compound; symmetry; case; method; bulk modulus [GPa]; lab value
PbAg2S2; P-3m1, no. 164; -; vdW-DF-C09; 73; -
Heusler ScPd2Al; Fm-3m; -; PET-OMAD-S (machine-learned potential); 133; -
CsCl-type SrCd; -; -; r²SCAN; 27; -
MgZn2Se3; I-4m2, no. 119; -; PET-OMat-S (machine-learned potential); 52; -
B3 magnesium sulfide; -; -; LDA; 62; MgS (Fm-3m): bulk modulus = 78.9 GPa (powder, high-pressure equation of state)
gold; Fm-3m, no. 225; -; PET-OMAD-S (machine-learned potential); 161; bulk modulus = 173.5 GPa (fcc, 298 K)
antiperovskite Ca3NSb; -; ε_[001] = +1.6%, uniaxial; GGA-PBEsol; 60; -
Ta2MoN3; P-6, no. 174; -; MACE-MPA-0 (machine-learned potential); 291; -
calcite-type GaBO3; R-3c; -; PET-OMAD-S (machine-learned potential); 197; -
B2 MgTl; Pm-3m; -; LDA; 44; -
lithium fluoride; Fm-3m, no. 225; under 15 GPa; PET-OMAD-S (machine-learned potential); 123; LiF (NaCl structure, Fm-3m) at ambient pressure: bulk modulus = 67.1 GPa (298 K, adiabatic)
face-centered cubic rhodium; -; under 20 GPa; PET-OMAD-S (machine-learned potential); 400; Rh (fcc, Fm-3m) at ambient pressure: bulk modulus = 270.5 GPa
TaNbP2; P-6m2, no. 187; -; r²SCAN; 201; -
wurtzite InN; P63mc; +2.4% biaxial strain in the (0001) plane; GGA-PBEsol; 118; InN (wurtzite, P63mc): bulk modulus = 125.5 GPa (fitted with unusually high pressure derivative 12.7, angle-dispersive X-ray diffraction)
c-boron phosphide; -; -; GGA-PBE; 162; bulk modulus = 173 GPa
lanthanum scandate; P-6m2, no. 187; -; PET-OMat-S (machine-learned potential); 108; -
InPS4; I-4, no. 82; -; GGA-PBEsol; 21; -
rock-salt niobium carbide; Fm-3m, no. 225; -; GGA-PBEsol; 322; bulk modulus = 281 GPa (powder, synchrotron X-ray diffraction in a diamond anvil cell to 38 GPa)
silver iodide; F-43m, no. 216; -; GGA-PBE; 26; bulk modulus = 24.3 GPa (zincblende)
scandium monoselenide; P63/mmc, no. 194; -; GGA-PBEsol; 91; -
NiAgAl; I4mm, no. 107; -; PET-OMat-S (machine-learned potential); 121; -
Li8Te3S; Pm-3m; -; PET-OMAD-S (machine-learned potential); 28; -
purple plague (AuAl2); Fm-3m, no. 225; -; PET-OMAD-S (machine-learned potential); 102; -
LaRuGa; P4/nmm, no. 129; -; r²SCAN; 63; -
half-Heusler LuNiSb; F-43m, no. 216; -; GGA-PBEsol; 108; -
AgCuAl3; P3m1; -; GGA-PBEsol; 101; -
La4O4SeS; C2/m; -; GGA-PBEsol; 104; -
α-cristobalite silica; P41212, no. 92; -; PET-OMAD-S (machine-learned potential); 12; bulk modulus = 16.4 GPa (α-cristobalite, 298 K, adiabatic)
Cd2SSe; P-4m2, no. 115; (001)-plane biaxial strain: -1.6%; GGA-PBEsol; 59; -
In2AlP2As; I-4m2; -; GFN1-xTB (tight binding); 66; -
LaHg; R-3m; -; GGA-PBEsol; 59; -
K4HI3; Pm-3m, no. 221; -; GGA-PBEsol; 12; -